Computed values

crystal; symmetry; case; functional; remark; result; experimental value
LaAgOSe; P4/nmm; +1% uniaxial strain along [001]; vdW-DF2; without LO-TO splitting; highest phonon wavenumber at q = 0 (without LO–TO splitting) 406 1/cm; -
orthorhombic Zn3MoN4; Pmn2_1; -; GGA-PBEsol; -; εs 15; -
monoclinic Au2CdSnSeTe3; Cm; -; vdW-DF3-opt2; doubtful: the cells may differ in a second way, such as a distortion that only some of them made, so their differences needn't come from the stated change; near-Fermi-level density of states (DOS, window half-width ≈ 0.2 eV) 0.098 states/eV per atom; -
monoclinic ordered HgSi0.75Ge0.25Se; Cm; -; HSE06 hybrid DFT; doubtful: it includes the strain energy of another functional's geometry; ΔH_mix relative to HgGeSe (Pmn21) and HgSiSe (Pmn21) -4.434 meV per atom; -
monoclinic Rb2Li2GeO4; C2/m; -; r2SCAN meta-GGA; -; "lowest zone-center optical phonon frequency (negative if imaginary) -65.01 1/cm; average ε∞ 3.388; polarization-averaged long-wavelength refractive index 1.841"; -
cubic MgYZn2; Fm-3m; -; GGA-PBEsol; -; electrical resistivity at 300 K 12 micro-ohm cm; -
Ba4CaTe5; I4/mmm; +2.4% biaxial strain in the (110) plane; HSE06 hybrid DFT; -; cell volume per atom 43 Å3/atom; -
PbGeO4; P21/c; -; WC; -; Debye temperature from elastic wave velocities 444.6 K; -
triclinic Mg2BeHgZn2Te4S2; P1; -; r2SCAN meta-GGA; -; "average ε∞ 6.794; polarization-averaged long-wavelength refractive index 2.607"; -
trigonal ordered In0.5Ga0.5S0.5Te0.5; P3m1; -; HSE06+D3(BJ); -; cell volume per atom 27 Å3/atom; -
Ba3Sc2ZrSO8; C2/m; -; MS-PBEl; -; near-Fermi-level density of states (DOS, window half-width ≈ 0.4 eV) 0.511 states/eV per atom; -
L12 TiPt3; Pm-3m; in the unit cell of HfPt3; GGA-PBEsol; without LO-TO splitting; highest phonon wavenumber at q = 0 (without LO–TO splitting) 147 1/cm; -
rhombohedral ordered NaGaS1.5Se0.5; R3m; in the unit cell of In2Ga2S3Se; HSE06+D3(BJ); -; computed energy gap 0.0 eV; -
monoclinic ordered Ga0.5Al0.5As0.75Sb0.25; C2; -; GFN1-xTB (tight binding); -; "Voigt–Reuss–Hill shear modulus 24.91 GPa; VRH Young's modulus 65.77 GPa; polycrystalline Poisson's ratio ν (Hill average) 0.320; empirical Vickers hardness estimate 3.762 GPa; longitudinal acoustic velocity (polycrystalline average) 4.477 km s⁻¹; aggregate shear-wave velocity VS 2.303 km s⁻¹"; -
monoclinic ordered CuAlSe0.5S0.5Te; C2; uniaxial strain ∥ [010]: -1.5%; GGA-PBEsol; -; computed Eg (direct) 0.732 eV; -
tetragonal ordered Zn2Se0.5S0.5Po; I-4; -; GGA-PBEsol; without LO-TO splitting; highest phonon wavenumber at q = 0 (without LO–TO splitting) 286 1/cm; -
Ti2Ru; P-3m1; -; PBEsol+SOC; -; "near-Fermi-level density of states (DOS, window half-width ≈ 0.2 eV) 1.001 states/eV per atom; maximum spin magnetic moment on a single atom 0.792 μB; maximum on-site orbital magnetic moment (absolute value) 0.019 μB"; -
Ga4B3P7; R3m; -; GGA-PBEsol; -; computed Eg (direct) 0.991 eV; -
monoclinic Pb3ZnSn2S6; C2/m; in the unit cell of Pb3CdSn2S6; HISS+SOC; -; computed Eg (direct) 0.973 eV; -
anticotunnite lithium oxide; -; [100] axis strained by +1.6%, remaining dimensions unchanged; GGA-PBEsol; -; "energy difference ΔE with respect to the unstrained lattice 0.757 meV per atom; uniaxial stress (tension positive) 2.928 GPa"; -
rhombohedral Al5P2As2N; R3m; -; r2SCAN meta-GGA; -; lowest zone-center optical phonon frequency (negative if imaginary) 59.01 1/cm; -
orthorhombic MoZn3; Pmm2; -; PET-OMAD-S (machine-learned potential); -; cell volume per atom 14 Å3/atom; -
rhombohedral Li2NbBiO6; R-3; -; r2SCAN+D3(BJ)-ATM; -; computed energy gap 1.9 eV; -
tetragonal LaAg2; I4/mmm; -; PET-OMAD-S (machine-learned potential); without LO-TO splitting; highest phonon wavenumber at q = 0 (without LO–TO splitting) 131 1/cm; -
orthorhombic Nb2VCN2; Amm2; -; HISS; -; near-Fermi-level density of states (DOS, window half-width ≈ 0.4 eV) 0.354 states/eV per atom; -
TiRuRhMg; F-43m; -; r2SCAN meta-GGA; -; "electron-phonon coupling parameter 0.309; electron mean free path at 300 K 8.795 nm"; -
rhombohedral LuBiO3; R-3; at 6 GPa; r2SCAN meta-GGA; without LO-TO splitting; highest phonon wavenumber at q = 0 (without LO–TO splitting) 592 1/cm; -
trigonal Ca2MgTe3; P-3m1; -; PET-OMAD-S (machine-learned potential); -; bulk modulus K 43 GPa; -
tetragonal Al2GeSe; I-42d; -; GGA-PBEsol; -; "directional harmonic mean hole mass ⟨1/mh*⟩⁻¹ 0.522 mₑ; Voigt–Reuss–Hill shear modulus 30.83 GPa; VRH Young's modulus 79.00 GPa; elastic modulus C11 85.74 GPa; elastic modulus C12 48.76 GPa"; -
cubic Y2CuAu; Fm-3m; -; r2SCAN meta-GGA; -; ΔEf -0.6 eV per atom; -
monoclinic Sr2SnPbSi; Pm; -; GGA-PBEsol; -; near-Fermi-level density of states (DOS, window half-width ≈ 0.2 eV) 0.410 states/eV per atom; -
GaAl2N3; Imm2; -; DD-RSH-CAM; -; computed energy gap 5.4 eV; GaAl2N3 (alloy, P63mc): band gap 4.87 eV (film, optical transmittance and reflectance)